Calculations on Sc6Se5S in C2/m, no. 12 with GGA-PBEsol yield a volume per atom of 19.3 Å^3/atom. Calculations on Ba3GeO in I4/mcm, no. 140 with SG4 yield a volume per atom of 29.7 Å^3/atom. With GGA-PBEsol, we obtain for MnRu5 in P2/m, no. 10 a volume per atom of 13.0 Å^3/atom. Calculations on ScSeS in P21, no. 4 with r2SCAN meta-GGA yield a volume per atom of 20.9 Å^3/atom. Calculations on Sr3As2 (strontium arsenide) in P-3m1, no. 164 with GGA-PBEsol yield a volume per atom of 31.7 Å^3/atom. With MACE-MPA-0 (machine-learned potential), we obtain for In2FeCo9N3 in P-3m1 a volume per atom of 11.0 Å^3/atom. With r2SCAN meta-GGA, we obtain for CuAg3Bi2O6 in Pc, no. 7 a volume per atom of 14.8 Å^3/atom. With BEEF-vdW, we obtain for ordered CaPtSi0.5Ge0.5 in P21, no. 4 a volume per atom of 22.6 Å^3/atom. Calculations on Zr3Pt3Zn2Ga in Amm2, no. 38 with PET-MAD-S 1.6 (machine-learned potential) yield a volume per atom of 17.4 Å^3/atom. Experimentally, MgTe (P63mc) has a volume of 33.00 Å³/atom (diffraction). Calculations on rock-salt magnesium telluride with MACE-MPA-0 (machine-learned potential) yield a volume per atom of 26.8 Å^3/atom. With SevenNet-0 (machine-learned potential), we obtain for BaCaZnN2 in I4mm a volume per atom of 20.1 Å^3/atom. With GGA-PBEsol, we obtain for CaScHf2N4 in Imma a volume per atom of 11.9 Å^3/atom.